[DFT (r2SCAN)] Zr2Si [I4/mcm], -0.8% biaxial strain in the (001) plane (remark: without LO-TO splitting): highest optical phonon frequency at Γ = 347 1/cm
[DFT (r2SCAN)] Zr3N2 [R-3m], on the lattice of Ti3N2 (remark: without LO-TO splitting): highest optical phonon frequency at Γ = 724 1/cm
[DFT (r2SCAN)] NiSiGe [Pmn21], on the lattice of PtSiGe (remark: without LO-TO splitting): highest optical phonon frequency at Γ = 302 1/cm
[DFT (r2SCAN)] MnCu5 [Cmmm] (remark: without LO-TO splitting): highest optical phonon frequency at Γ = 253 1/cm
[DFT (r2SCAN)] Au2CuPS4 [I-4] (remark: without LO-TO splitting): highest optical phonon frequency at Γ = 442 1/cm
[EAM (force field)] WPd2 [Immm] (remark: without LO-TO splitting): highest optical phonon frequency at Γ = 166 1/cm
[DFT (r2SCAN)] Ti2WNi [Fm-3m], +0.5% uniaxial strain along [001] (remark: without LO-TO splitting): highest optical phonon frequency at Γ = 281 1/cm
[PBEsol+SOC] CaCuTeF [P4/nmm], +1.5% biaxial strain in the (001) plane, other dimensions held (remark: without LO-TO splitting): highest optical phonon frequency at Γ = 268 1/cm
[hybrid DFT (HSE06)] Na4ZnAs2 [R-3m], -2.4% biaxial strain in the (0001) plane (remark: without LO-TO splitting): highest optical phonon frequency at Γ = 329 1/cm
[DFT (PBEsol)] PbSe [P63/mmc] (remark: without LO-TO splitting): highest optical phonon frequency at Γ = 146 1/cm
[DFT (r2SCAN)] Cs2KRbPt2C4 [Cm], -3% biaxial strain in the (010) plane (remark: without LO-TO splitting): highest optical phonon frequency at Γ = 1944 1/cm
[rev-vdW-DF2] LiI [P-3m1], +0.5% uniaxial strain along [1-100] (remark: without LO-TO splitting): highest optical phonon frequency at Γ = 295 1/cm; vs expt.: LiI (Fm-3m): highest zone-centre phonon 144 cm⁻¹ (film, far-infrared transmission)
[DFT (r2SCAN)] KB3S5 [P1], -1.2% uniaxial strain along [010] (remark: without LO-TO splitting): highest optical phonon frequency at Γ = 971 1/cm
[DFT (PBEsol)] Ba2Au2Sn [Immm], -3% biaxial strain in the (100) plane (remark: without LO-TO splitting): highest optical phonon frequency at Γ = 119 1/cm
[DFT (PBEsol)] ordered In0.5Al0.5Sb [P3m1], -0.75% biaxial strain in the (0001) plane (remark: without LO-TO splitting): highest optical phonon frequency at Γ = 307 1/cm
[DFT (PBEsol)] SrZnP [C2/m] (remark: without LO-TO splitting): highest optical phonon frequency at Γ = 261 1/cm